- Ge$_2$Nb$_4$GaSiSb$_4$ (I-42m): DFT (r2SCAN) computed E$_g$ 0.00 eV
- CaTlSbBr$_2$Cl$_4$ (C2), +3% [001] uniaxial strain, lateral dimensions fixed: revTPSS computed E$_g$ 3.09 eV
- TaSn$_2$ (I4/mcm): hybrid DFT (HSE06) computed E$_g$ 0.00 eV
- V3Si2Ge4 (C2): optB88-vdW computed E$_g$ 0.00 eV
- TeS$_2$ (C2), +6.75% shear, axes [001] and [010]: HSE06+D3 computed E$_g$ 2.09 eV
- ordered SnS$_{1.5}$Se$_{0.5}$ (Ima2), -3% (001) biaxial strain: hybrid DFT (HSE06) computed E$_g$ 1.28 eV
- ScZr$_2$Al$_6$ (P6/mmm): hybrid DFT (HSE06) computed E$_g$ 0.00 eV
- SiP (R-3m), under 3 GPa: revPBE0 computed E$_g$ 1.15 eV; vs lab value: SiP (Cmc21) at ambient pressure: band gap = 1.71 eV
- NbCo$_2$Zn (Fm-3m), -1.2% (001) biaxial strain: optB88-vdW computed E$_g$ 0.00 eV
- La3SbBiAs (C2/c), at 2 GPa: DFT-PBEsol computed E$_g$ 0.00 eV
- InAlO$_3$ (R3m), -2.4% (11-20) biaxial strain: hybrid DFT (HSE06) computed E$_g$ 3.99 eV
- ordered CdS$_{0.4}$Se$_{0.6}$ (R3m), +1% equibiaxial strain in (0001), other strain components zero: r²SCANh computed E$_g$ 1.57 eV
- NiSiO$_3$ (R-3): hybrid DFT (HSE06) computed E$_g$ 5.07 eV
- Al$_7$P$_4$SbAs$_2$ (P1): AM05 computed E$_g$ 1.32 eV
- PbCd$_3$Se$_2$Te$_2$ (Cm): DFT-PBEsol computed E$_g$ 0.00 eV
- ordered Mg$_{0.5}$Zn$_{0.5}$Se (P3m1), -2% strain applied along the [0001] axis: DFT (r2SCAN) computed E$_g$ 2.20 eV
- AgHg$_2$GaTe$_4$ (I-42m): hybrid DFT (HSE06) computed E$_g$ 0.56 eV
- Cu8Se3O (F-43m): DFT-PBEsol computed E$_g$ 1.18 eV
- Y$_2$CuAu (Fm-3m), constrained to the Y$_2$CuGa lattice: MS-PBEl computed E$_g$ 0.00 eV
- LiAlGe (F-43m): optB88-vdW computed E$_g$ 0.25 eV
- Mg$_2$Ti$_2$Pd (I4/mmm): HISS computed E$_g$ 0.00 eV
- AlB$_2$P$_3$ (P3m1), under 5 GPa: HSE03 computed E$_g$ 0.00 eV
- NaH$_2$N (P2$_1$/m): hybrid DFT (HSE06) computed E$_g$ 3.46 eV
- LiVSe$_3$ (Cm): DFT (r2SCAN) computed E$_g$ 0.77 eV
- TlTeS (P1): DD-r²SCANH computed E$_g$ 1.62 eV
- Zn$_3$Cd$_3$SeTe$_5$ (P3m1): HSE12 computed E$_g$ 1.44 eV
- In$_2$SnTe$_3$S$_2$ (P1): DFT (r2SCAN) (remark: doubtful: the k-points may have missed a band edge, or a crossing of bands) computed E$_g$ 0.99 eV
- GaN (R3m), under 5 GPa: DFT-PBEsol computed E$_g$ 1.93 eV; vs lab value: GaN (wurtzite, P63mc) at ambient pressure: band gap = 3.4 eV (optical)
- ScAs$_3$Se$_6$ (R3m): r²SCAN+D3(BJ) computed E$_g$ 0.79 eV
- CuHg$_2$GaTe$_3$S (Cm): optPBE-vdW computed E$_g$ 0.00 eV
- ZnAgAl$_2$ (P4/mmm): HSEsol computed E$_g$ 0.00 eV
- Ba$_4$GeP (P4/mmm), +1.8% shear, axes [110] and [001]: hybrid DFT (HSE06) computed E$_g$ 0.00 eV